Simulation summary

Compound  Symmetry  Case  Theory  Remark  Result  observed
TiTaMnNi  #216  -  DFT-PBEsol  -  DOS within ~0.2 eV of EF 1.086 states/eV per atom; mean carrier speed at the Fermi energy 2.884 10⁵ m/s  -
AlBN2  P-4m2  at 7.5 GPa  DFT-r2SCAN  -  lowest zone-center optical phonon frequency (negative if imaginary) 249.9 cm^-1; direction-averaged lattice contribution to the thermal conductivity at 300 K 156.2 W/mK; 300 K lattice thermal conductivity (LTC) transverse to the c axis 180.2 W/mK; average lattice thermal conductivity of the isotopically pure crystal at 300 K 161.1 W/mK  -
Ti3Si2  #127  -  DFT-PBEsol  -  atomic volume 14.8 Å³/atom  -
HfZrSe2Te2  #164  +1% equibiaxial strain in (0001)  HSE12  -  DOS within ~0.2 eV of EF 0.124 states/eV per atom  -
CaBr2  #225  -  DFT-r2SCAN  -  heat of formation -2.35 eV/atom  CaBr2 (Pnnm): formation enthalpy -682.8 kJ/mol
LaZn2GaGe  #44  -  DFT (LDA)  -  DOS within ~0.2 eV of EF 0.265 states/eV per atom  -
NbAu5  #65  under uniaxial strain of -2.4% in the [001] direction  TM  -  DOS within ~0.2 eV of EF 0.832 states/eV per atom; strain-induced change in total energy 1.697 meV/atom; uniaxial tensile stress (negative in compression) -1.328 GPa  -
SICl  #1  using the SeICl cell parameters  SevenNet-l3i5+D3(BJ) (machine-learned potential)  without LO-TO splitting  highest phonon wavenumber at q = 0 (without LO–TO splitting) 432 cm^-1  -
Cd4MgBeSe5Te  #8  -  PET-OMat-S (machine-learned potential)  -  bulk modulus 45 GPa  -
Ni10SnSb  C2/m  -  DFT-r2SCAN  -  mass density 9.690 g/cm³; mean nearest-neighbour distance 2.487 Å; lattice constant a 7.356 Å; length of lattice vector b 7.291 Å; cell parameter along the c axis 5.597 Å; angle β between the conventional lattice vectors a and c 109.2 degrees  -
AgCuCl6  R-3  -  DFT (LDA)  -  lowest zone-center optical phonon frequency (negative if imaginary) 61.33 cm^-1  -
Rh3NiGa2  Cmmm  -  optPBE-vdW  -  atomic volume 13.6 Å³/atom  -
Pd3In  #221  under uniaxial strain of +1.6% in the [110] direction  HSEsol  -  atomic volume 15.5 Å³/atom  -
MgCu3B  #38  -  TM  -  DOS within ~0.2 eV of EF 0.365 states/eV per atom  -
As2OSeS  #1  -  r2SCAN+D3(BJ)  doubtful: the cell and its end members may not have kept one structure  As2OS2–As2OSe2 mixing energy (P1 endmembers as reference) 13.02 meV/atom  -
ZrTiNSe  P-6m2  -  MACE-MPA-0 (machine-learned potential)  -  bulk modulus 143 GPa  -
NiSn  #194  using the PtSn cell parameters  SOGGA  without LO-TO splitting  highest phonon wavenumber at q = 0 (without LO–TO splitting) 156 cm^-1  -
FeAs2O  #26  under uniaxial strain of -2.4% in the [100] direction  SOGGA  -  largest on-site spin moment 3.077 μB  -
CsCu3Se2  #164  -  DFT-PBEsol  -  orientationally averaged effective hole mass (harmonic average) 0.546 m0; Hill shear modulus 9.48 GPa; E_Hill 24.34 GPa; elastic constant C11 36.98 GPa; elastic constant C12 11.20 GPa  -
VZn3  #194  -  PET-OMat-S (machine-learned potential)  without LO-TO splitting  highest phonon wavenumber at q = 0 (without LO–TO splitting) 281 cm^-1  -
LaY2LuO6  #156  (0001) biaxial strain, ε∥ = -1.5%, ε⊥ = 0  DFT-PBEsol  -  lowest zone-center optical phonon frequency (negative if imaginary) 71.91 cm^-1; relative permittivity εr (electronic contribution, averaged over directions) 4.686; isotropically averaged refractive index n(λ → ∞) 2.165; signed birefringence (nε − nω) -0.037  -
HfNb2O7  Pa-3  at 2 GPa  DFT-PBEsol  -  lowest zone-center optical phonon frequency (negative if imaginary) 36.92 cm^-1; relative permittivity εr (electronic contribution, averaged over directions) 3.563; isotropically averaged refractive index n(λ → ∞) 1.887; signed birefringence (nε − nω) 0.000  -
Sc2Ge  #164  -  rVV10  -  lowest zone-center optical phonon frequency (negative if imaginary) 170.6 cm^-1  -
MoIr  #123  -  PET-MAD-S 1.6 (machine-learned potential)  -  atomic volume 14.8 Å³/atom  MoIr (Pmma): volume 14.64 Å³/atom (diffraction)
SnSi3C2Ge2  Pmm2  -  DFT-r2SCAN  -  heat of formation 0.40 eV/atom  -
SnSe2O6  #14  -2.4% equibiaxial strain in (100)  DFT-PBEsol  -  calculated min. direct gap 3.618 eV  -
tetragonal HfO2  -  -  HSE06+BSE  -  refractive index at λ = 589 nm from the Bethe–Salpeter equation 2.296  HfO2 (phase not stated): refractive index 2.08 (at 600 nm, 298 K)
moncheite (PtTe2)  -  under uniaxial strain of +1% in the [11-20] direction  PET-OMat-S (machine-learned potential)  without LO-TO splitting  highest phonon wavenumber at q = 0 (without LO–TO splitting) 170 cm^-1  -
Si  #206  at p = 4 GPa  PET-OMAD-S (machine-learned potential)  -  bulk modulus 103 GPa  Si (Si-III (bc8), Ia-3): bulk modulus 117 GPa (pressure derivative fixed at 5, compression)
Sr3Sc2Cu2O5S2  #139  -  DFT-HSE06  -  heat of formation -2.56 eV/atom  -
Re9C2N  #189  -  DFT-r2SCAN  -  DOS within ~0.4 eV of EF 0.400 states/eV per atom; highest Γ-point phonon frequency of the simulation cell 677.5 cm^-1; Re3N–Re3C mixing energy (P-6m2 endmembers as reference) -7.974 meV/atom  -
MgZn2Ir  Fm-3m  -  DFT-r2SCAN  -  heat of formation -0.30 eV/atom  -